First-principles data

Compound, Symmetry, Case, Method, Remark, Result, experimental value
MgCd2Se3, P-3m1, -, PBEsol, -, elastic modulus C44 37.16 GPa; VRH Poisson's ratio 0.282; longitudinal wave velocity of the polycrystalline aggregate 4.328 km s⁻¹; polycrystalline shear wave velocity 2.385 km s⁻¹; θD from the mean sound velocity 283.4 K, -
BiAuF6, Fm-3m, -, PBEsol, "doubtful: a missing or small moment may come from starting with too little spin, or none", DOS within ~0.2 eV of EF 0.446 states/eV per atom, -
Cd3Zn3SeTe5, P3m1, +3% uniaxial strain along [0001], r²SCAN, without LO-TO splitting, highest-frequency Γ mode without LO–TO splitting 209 1/cm, -
Hf3ZrRh2, P4/mmm, -, PBEsol+DMFT, -, largest lasting magnetic moment of any d shell in the paramagnetic regime 0.048 μ_B; largest instantaneous d-shell moment m_inst 1.227 μ_B; mass enhancement m*/m 1.027, -
InS, Pnnm, -, PET-MAD-S 1.6 (machine-learned potential), -, mean atomic volume 24.7 Å3/atom, volume = 23.29 Å³/atom (diffraction)
PbAu2ZnGa, P3m1, -, HSE03, -, calculated bandgap 0.00 eV, -
Pd3Sn, Pmmn, -, LDA, -, DOS within ~0.2 eV of EF 0.394 states/eV per atom, -
SnSeTe, P63mc, on the lattice of TiSeTe, r2SCAN+rVV10, -, softest optical mode frequency at q = 0 (negative if unstable) 19.12 1/cm, -
Y2RuSi, P4/mmm, -, MACE-MPA-0 (machine-learned potential), -, Hill-averaged shear modulus GH 29.39 GPa; VRH-averaged elastic modulus E 79.51 GPa; elastic modulus C11 114.7 GPa; elastic modulus C12 85.45 GPa; elastic modulus C13 72.51 GPa; elastic modulus C33 119.8 GPa, -
RbKMg2Sb2, P4mm, -, MACE-MPA-0 (machine-learned potential), -, mean atomic volume 33.9 Å3/atom, -
Rh5Au4, I4/mmm, -, PBEsol, -, calculated bandgap 0.00 eV, -
ordered In0.5Al0.5S, C2/c, -, SG4, doubtful: the gap is so narrow that the bands may be inverted, electron effective mass 0.17 m0, -
Ga3Al3TeSe2S3, P31m, +1% biaxial strain in the (0001) plane, LDA, -, mean atomic volume 23.5 Å3/atom, -
palladium diantimonide, Pnnm, uniaxial [010] strain of +2.4%, HSE06, -, calculated bandgap 0.00 eV, "unstrained PdSb2 (Pa-3): band gap = 0 eV (a metal, no gap)"
ZrPtGa5, P4/mmm, -, PBEsol, -, electron-phonon resistivity at 300 K 57.5 uOhm cm, -
Sc2InGaN4, Pm, same cell size and shape as Sc2InAlN4, PBE0, -, calculated bandgap 3.53 eV, -
Cu2CdSnTe4, I-42m, +2.25% uniaxial strain along [100], HSE06, -, calculated direct band gap 0.677 eV; ΔE vs. the undeformed cell 1.721 meV atom⁻¹; stress along the uniaxial loading direction (positive for tension) 0.820 GPa, -
Be2TeO, Cm, -, PBEsol, -, bulk modulus 52 GPa, -
HfSn2GeO8, Cmm2, -, revTPSS, doubtful: it includes the strain energy of another functional's geometry, ΔHf -2.16 eV/atom, -
VFe4Pd, F-43m, same cell size and shape as NbFe4Pd, MACE-MPA-0 (machine-learned potential), without LO-TO splitting, highest-frequency Γ mode without LO–TO splitting 263 1/cm, -
Rb2K3NaF6, C2, -, r²SCAN, -, average ε∞ 1.935; orientationally averaged refractive index in the long-wavelength limit 1.391, -
YSc2Cu3O6, C2/m, -, HSE06, -, calculated density 4.738 g/cm³; mean NN distance 1.914 angstrom; cell parameter a 5.754 angstrom; cell length b 9.969 angstrom; unit cell dimension c 6.002 angstrom; β angle of the conventional unit cell 108.6 °, -
Pb2SnS2Te, P3m1, -, HLE17, -, hole effective mass mh* harmonically averaged over directions 0.235 m0, -
RuNiSi2, P4mm, -, PBEsol, -, bulk modulus 215 GPa, -